DFT (r2SCAN) gives MgPt$_2$In (P4/mmm, No. 123) a resistivity times mean free path along worst axis of 17.1 ×10⁻¹⁶ Ω m².

DFT (r2SCAN) predicts that La6C2O2N (C2/m) has a states at the Fermi level of 0.33 per eV per atom.

r2SCAN+rVV10 gives C$_4$H$_4$ON$_2$S (P$\bar{1}$, No. 2) a field gradient Vzz (O) of -13.8 ×10²¹ V/m², a field gradient's asymmetry (O) of 0.43, a quadrupole coupling size (O) of 8.53 MHz, a highest NQR line (O) of 2.48 MHz, a field gradient Vzz (S) of 21.0 ×10²¹ V/m² and a field gradient's asymmetry (S) of 0.61.

DFT (r2SCAN) predicts that Au4In2SnSb (Fmmm) has a nearest neighbours (Au–Sn) of 2.82 Å, a nearest neighbours (Au–In) of 2.84 Å and a nearest neighbours (Au–Sb) of 2.84 Å.

DFT (r2SCAN) predicts that YNiSb (P6$_3$mc, No. 186) has a volume of 20.4 Å³ per atom. When YNiSb (F-43m) is measured, the volume is 20.96 Å³/atom (diffraction).

DFT (r2SCAN) gives VCrMn$_2$ (P4/mmm, No. 123) a mean Bader basin volume (V) of 12.0 Å³, a mean Bader basin volume (Cr) of 13.7 Å³ and a mean Bader basin volume (Mn) of 14.8 Å³.

DFT (r2SCAN) predicts that Mg$_2$AuZn$_3$ (Fmmm, No. 69) has a plasma frequency of 7.21 eV, a rms Fermi velocity of 11.6 ×10⁵ m/s, a resistivity times mean free path of 11.3 ×10⁻¹⁶ Ω m², a lowest plasma frequency of 7.13 eV, a highest plasma frequency of 7.30 eV and a resistivity times mean free path along best axis of 11.2 ×10⁻¹⁶ Ω m².

r2SCAN+rVV10 shifted to the HSE06 gap gives Rb3Au2TlBi2 (Pm) a refractive index at long wavelengths of 3.55, an electronic permittivity of 12.6, a refractive index at 589 nm of 3.76, a birefringence at long wavelengths of 0.683, a birefringence at 589 nm of 1.452 and an onset of direct absorption at 1 per μm of 1.18 eV.

DFT (r2SCAN) gives SrNiS$_2$ (P4/nmm, No. 129) a bulk modulus of 58 GPa.

r2SCAN+rVV10 shifted to the HSE06 gap predicts that Cs$_3$Np$_2$OCl$_{10}$ (I4/mmm, No. 139) has a refractive index at 589 nm (across c) of 1.86 and a refractive index at 589 nm (along c) of 1.63.

r2SCAN+U predicts that KUWO$_6$ (Imma, No. 74) has an electron mass (along a) of 0.65 m_e, an electron mass (along c) of 1.1 m_e and an electron mass (along b) of 2.2 m_e.

DFT (r2SCAN) gives CaNi$_4$Ge$_2$ (P4$_2$/mnm, No. 136) a mean Bader basin volume (Ca) of 12.2 Å³, a mean Bader basin volume (Ni) of 13.0 Å³ and a mean Bader basin volume (Ge) of 16.6 Å³.

DFT (r2SCAN) gives CaBi$_{15}$Ti$_{12}$O$_{48}$ (P1, No. 1) a net moment of 0.01 μB per atom.

r2SCAN+rVV10 gives C$_{10}$H$_7$BrClNO (P$\bar{1}$, No. 2) a mean Bader charge (C) of 0.21 e, a mean Bader charge (H) of 0.10 e, a mean Bader charge (O) of -1.14 e, a mean Bader charge (N) of -1.24 e, a mean Bader charge (Br) of -0.19 e and a mean Bader charge (Cl) of -0.26 e.

hybrid DFT (HSE06) predicts that C$_{14}$H$_{12}$MnNO$_3$ (P$\bar{1}$, No. 2) has a calculated least direct gap of 3.87 eV and a calculated band gap with spin-orbit coupling of 3.86 eV.

DFT (r2SCAN) gives Zr$_2$GaBi$_3$ (P$\bar{4}$m2, No. 115) a colour CIELAB (L*) of 77, a colour CIELAB (a*) of -2, a colour CIELAB (b*) of -2 and a colour CIELAB (C*) of 3.

DFT (r2SCAN) gives ScZr$_2$Ag (Cm, No. 8) a mean Bader charge (Sc) of 1.23 e, a mean Bader charge (Zr) of 0.13 e and a mean Bader charge (Ag) of -1.48 e.

DFT (r2SCAN) predicts that Sr$_7$CaPd$_2$O$_{12}$ (R32, No. 155) has an electrons per atom (filled shells, Pd 4d) of 7.9, a band centre from the valence band top (filled shells, Pd 4d) of -3.69 eV, an electrons per atom (filled shells, O 2p) of 5.2 and a band centre from the valence band top (filled shells, O 2p) of -1.87 eV.

r2SCAN+rVV10 predicts that BaAu2BiP (P21/m) has a mean Bader charge (Ba) of 1.37 e, a mean Bader charge (Au) of -0.48 e, a mean Bader charge (Bi) of -0.03 e and a mean Bader charge (P) of -0.37 e.

r2SCAN+rVV10 gives Cs$_3$Ce$_3$MnS$_8$ (R$\bar{3}$m, No. 166) a mean Bader basin volume (Cs) of 36.9 Å³, a mean Bader basin volume (Ce) of 19.1 Å³, a mean Bader basin volume (Mn) of 12.8 Å³ and a mean Bader basin volume (S) of 32.7 Å³.

DFT (r2SCAN) gives La3Cu3Si (C2/m) a field gradient Vzz (Si) of 1.25 ×10²¹ V/m² and a field gradient's asymmetry (Si) of 0.02.

r2SCAN+U predicts that CuZnSi$_2$O$_6$ (C2/c, No. 15) has an electrons per atom (filled shells, O 2p) of 5.2 and a band centre from the valence band top (filled shells, O 2p) of -3.07 eV.

DFT (r2SCAN) gives CsRbSeO3 (P-3m1) a field gradient Vzz (Cs) of 3.43 ×10²¹ V/m², a field gradient's asymmetry (Cs) of 0.00, a quadrupole coupling size (Cs) of 0.285 MHz, a highest NQR line (Cs) of 0.061 MHz, a field gradient Vzz (Se) of -32.5 ×10²¹ V/m² and a field gradient's asymmetry (Se) of 0.00.

r2SCAN+U predicts that Sr2LuWO6 (C2/m) has an electron density of states mass of 2.2 m_e, an effective density of conduction states at 300 K of 8.2e+19 per cm³, a distance to the next conduction band of its spin of 0.11 eV, a hole mass of 5.2 m_e, a hole density of states mass of 7.5 m_e and an effective density of valence states at 300 K of 5.2e+20 per cm³.